## AgZnSe2 in P-4m2
DFT (r2SCAN) results
cell volume per atom: 24.1 Å^3/atom

## tetragonal LiInCl$_2$ in I4/mcm
HSE06+D3 results
cell volume per atom: 21.6 Å^3/atom

## orthorhombic BaSr$_2$PbTe$_4$ in Cmmm
DFT (r2SCAN) results
cell volume per atom: 38.6 Å^3/atom

## tetragonal LiSiC$_2$ in P$\bar{4}$n2
DFT (r2SCAN) results
cell volume per atom: 15.2 Å^3/atom

## Hf3AlN in Cmcm
DFT (r2SCAN) results
cell volume per atom: 16.6 Å^3/atom

## monoclinic Bi$_2$Mo$_3$Te$_3$ in C2/m
r2SCAN+rVV10 results
cell volume per atom: 28.7 Å^3/atom

## monoclinic GaSi$_3$C$_3$N in Pm
DFT (r2SCAN) results
cell volume per atom: 10.5 Å^3/atom

## rhombohedral Hf$_2$CS$_2$ in R$\bar{3}$m
HSE06+D3 results
cell volume per atom: 16.7 Å^3/atom

## tetragonal W$_5$Mo$_4$Re$_3$C$_{12}$ in P4/mmm
DFT (r2SCAN) results
cell volume per atom: 12.1 Å^3/atom

## alpha-Bi$_2$O$_2$(SeO$_3$) in Aem2
r2SCAN+rVV10 results
cell volume per atom: 15.7 Å^3/atom
expt.: volume = 15.91 Å³/atom (293 K, diffraction)

## tetragonal ScNb$_4$Te$_4$ in I4/m
r2SCAN+rVV10 results
cell volume per atom: 22.2 Å^3/atom

## triclinic Cs$_5$NiO$_2$(O$_2$)$_2$ in P$\bar{1}$
r2SCAN+U results
cell volume per atom: 25.0 Å^3/atom

## HgAl2GeSb4 in I-42m
DFT (r2SCAN) results
cell volume per atom: 30.4 Å^3/atom

## cristobalite-type PON in I2$_1$2$_1$2$_1$
DFT (r2SCAN) results
cell volume per atom: 12.4 Å^3/atom

## orthorhombic Bi$_2$SnS$_4$ in Pnma
DFT (r2SCAN) results
cell volume per atom: 26.1 Å^3/atom

## tetragonal Ni$_3$InGa$_2$ in P4/mmm
DFT (PBEsol) results
cell volume per atom: 12.9 Å^3/atom

## rhombohedral NiPd$_3$O$_8$ in R$\bar{3}$m
DFT (r2SCAN) results
cell volume per atom: 12.3 Å^3/atom

## MgAs4 in P41212
HSEsol results
cell volume per atom: 22.7 Å^3/atom
expt.: volume = 22.91 Å³/atom (diffraction)

## Sr2Zr7O16 in P-1
DFT (r2SCAN) results
cell volume per atom: 12.6 Å^3/atom

## BaLa2Se2F4 in I4/mmm
DFT (r2SCAN) results
cell volume per atom: 20.2 Å^3/atom

## orthorhombic AuScS$_2$ in Pnma
r2SCANh results
cell volume per atom: 20.8 Å^3/atom

## cubic CsCu$_3$Se$_3$ in Pm$\bar{3}$n
DFT (r2SCAN) results
cell volume per atom: 22.7 Å^3/atom

## orthorhombic RbHf$_2$TaO$_7$ in Pnma
r2SCANh results
cell volume per atom: 15.6 Å^3/atom

## hexagonal SiC in P6$_3$
DFT (r2SCAN) results
cell volume per atom: 10.7 Å^3/atom
expt.: SiC (R3m): volume = 10.33 Å³/atom (diffraction)

## tetragonal Sc$_2$Ir$_4$ZnAl in P4/mmm
DFT (r2SCAN) results
cell volume per atom: 15.0 Å^3/atom

## DyPd2Sn in Fm-3m
DFT (r2SCAN) results
cell volume per atom: 19.1 Å^3/atom
expt.: volume = 18.97 Å³/atom (diffraction)

## rhombohedral Tl$_2$NiMnO$_6$ in R3
r2SCAN+U results
cell volume per atom: 11.2 Å^3/atom

## orthorhombic Ba$_2$SrAu$_2$Al$_2$O$_5$ in I2$_1$2$_1$2$_1$
DFT (r2SCAN) results
cell volume per atom: 19.1 Å^3/atom

## rhombohedral Te$_3$Se$_3$ in R3
HSEsol results
cell volume per atom: 30.1 Å^3/atom

## rhombohedral LiBiO$_3$ in R3c
DFT (r2SCAN) results
cell volume per atom: 11.6 Å^3/atom

## tetragonal Pb$_3$Th$_5$O$_4$ in P4/mmm
DFT (r2SCAN) results
cell volume per atom: 22.8 Å^3/atom

## chalcopyrite ZnGeP2 in I-42d
DFT (r2SCAN) results
cell volume per atom: 19.9 Å^3/atom
expt.: volume = 20.05 Å³/atom (diffraction)